{"formula": "Ni5Cu6", "sg": "C2/m, #12", "xc": "SevenNet-0 (machine-learned potential)", "arithmetic mean of the Voigt and Reuss shear moduli [GPa]": 52.45, "VRH-averaged elastic modulus E [GPa]": 142.8, "polycrystalline Poisson's ratio ν (Hill average)": 0.361, "polycrystalline longitudinal sound velocity [km/s]": 5.184, "transverse elastic wave velocity in the polycrystal [km/s]": 2.414, "Debye temperature ΘD from the average sound velocity [K]": 360.5}
{"formula": "HfCo6Ga5", "sg": "Cmmm, #65", "xc": "PET-OMat-S (machine-learned potential)", "lowest ω_opt(Γ) (< 0 if imaginary) [cm^-1]": 104.1}
{"formula": "YMoN3", "sg": "Pmc2_1, #26", "xc": "DFT-LDA", "hole conductivity effective mass (directional harmonic mean) [mₑ]": 1.147}
{"formula": "KB2TaO6", "sg": "Pmn2_1, #31", "case": "neutral V_B, 40-atom cell, from the pure elements", "xc": "r²SCAN+D3(BJ)-ATM", "energy of formation [eV]": 9.3}
{"formula": "CsLiCdO2", "sg": "P-1, #2", "case": "(010) facet, 22.5 Å film", "xc": "BLYP+D3(BJ)", "ionization energy [eV]": 3.3}
{"formula": "Li2SrO2", "sg": "P-3m1, #164", "xc": "DFT-LDA", "C44 [GPa]": 70.68, "polycrystalline Poisson's ratio ν (Hill average)": 0.233, "polycrystalline longitudinal sound velocity [km/s]": 6.671, "transverse elastic wave velocity in the polycrystal [km/s]": 3.936, "Debye temperature ΘD from the average sound velocity [K]": 574.6}
{"formula": "HfTiAu10Zn8", "sg": "I4/mmm, #139", "xc": "DFT (r2SCAN)", "volume per atom [A^3/atom]": 16}
{"formula": "Pt4CuGa", "sg": "C2/m, #12", "case": "(110) facet, 10.8 Å film", "xc": "mBEEF", "remark": "doubtful: it includes the strain energy of another functional's geometry", "γ_surf [J/m²]": 1.7}
{"formula": "CsKLi2Cd2O4", "sg": "Cm, #8", "xc": "hybrid DFT (HSE06)", "bulk modulus B [GPa]": 49}
{"formula": "BaSb2Al2O7", "sg": "R32, #155", "xc": "DFT (r2SCAN)", "volume per atom [A^3/atom]": 17}
{"formula": "cesium peroxide", "sg": "Cmce, #64", "case": "(110) facet, 13.3 Å film", "xc": "r²SCAN+D4", "γ_surf [J/m²]": 0.3}
{"formula": "wurtzite boron phosphide", "sg": "P6_3mc, #186", "xc": "DFT (r2SCAN)", "calculated Eg (direct) [eV]": 2.941, "experimental value": "BP (F-43m): smallest direct gap 4.25 eV (film, photo- and electroreflectance)"}
{"formula": "Mg7CuSi4", "sg": "Pm, #6", "case": "far pair", "xc": "DFT (PBEsol)", "N(E) within ~0.4 eV of EF [states/eV per atom]": 0.281}
{"formula": "Mn2CoO6", "case": "Fe_Mn in a sheet, 1 in 8", "xc": "hybrid DFT (HSE06)", "remark": "doubtful: the cell may not be fully relaxed", "energy of substitution [eV]": 1.9}
{"formula": "W3MoS2Se4Te2", "sg": "P3m1, #156", "xc": "r²SCAN+D3(BJ)", "a-axis lattice constant [Å]": 3.318, "c [Å]": 26.35}
{"formula": "TiTa2Mo6", "sg": "P-31m", "case": "(10-10) surface, 13.3 Å film", "xc": "HSE12s", "WF [eV]": 4.6}
{"formula": "BaPbCu4O4", "sg": "I-4m2, #119", "xc": "hybrid DFT (HSE06)", "remark": "doubtful: two programs disagree under PBEsol", "c [Å]": 9.940}
{"formula": "Ta4OsRu3", "sg": "C2, #5", "xc": "DFT (r2SCAN)", "N(E) within ~0.4 eV of EF [states/eV per atom]": 0.634, "E_mix (ref. TaRu and TaOs, both Imma) [meV atom⁻¹]": -4.497}
{"formula": "MoNi2Zn", "sg": "P4/mmm", "case": "(110) surface, 5.6 Å film", "xc": "DFT (r2SCAN)", "remark": "doubtful", "N(E) within ~0.2 eV of EF [states/eV per atom]": 0.825}
{"formula": "TaRhCuGa", "sg": "F-43m, #216", "case": "(110) facet, 10.8 Å film", "xc": "DFT (PBEsol)", "WF [eV]": 4.7}
{"formula": "Ti2Ta5", "sg": "I4/mmm", "xc": "EAM (force field)", "lowest ω_opt(Γ) (< 0 if imaginary) [cm^-1]": 62.31}
{"formula": "Zr2TiC3", "sg": "I4/mmm, #139", "case": "vanadium replacing Ti, 1 in 5", "xc": "r²SCAN+SOC", "N(E) within ~0.4 eV of EF [states/eV per atom]": 0.182}
{"formula": "Mo3Ir", "sg": "Pm-3n", "case": "Cd substituting for Mo, 1 in 24", "xc": "TM", "remark": "doubtful: it includes the strain energy of another functional's geometry", "energy of substitution [eV]": 1.5}
{"formula": "Cd3S2Se", "sg": "Immm, #71", "xc": "r²SCAN+rVV10", "calculated max. energy gap near EF [eV]": 0.298, "calculated HOMO-LUMO gap [eV]": 0.298}